Ni9AlSn2 in P4/mmm; DFT (PBEsol); average volume per atom: 11.9 Å3/atom
MnGa2Se4 in I-4, spins 90° spiral; HSE06 hybrid DFT; largest local spin magnetic moment μ<sub>spin</sub>: 4.437 Bohr magnetons; energy relative to the ferromagnetically initialized state: -1.281 meV per Mn atom; vs experiment: MnGa2Se4 (I-4): ordered moment = 4.8 μB (for Mn, neutron powder diffraction at 4.2 and 3 K)
monoclinic AsS<sub>3</sub>F in No. 7, on the lattice of PS3F; SOGGA11; average electron effective mass: 1.33 mₑ
monoclinic SrMg<sub>2</sub>F<sub>6</sub> in No. 12; r2SCAN meta-GGA; D<sub>calc</sub>: 3.297 g/cm³; average nearest-neighbor distance ⟨d<sub>NN</sub>⟩: 2.006 Å; cell parameter a: 9.888 Å; b: 3.911 Å; unit-cell parameter c: 7.324 Å; β (conventional cell): 117.1 °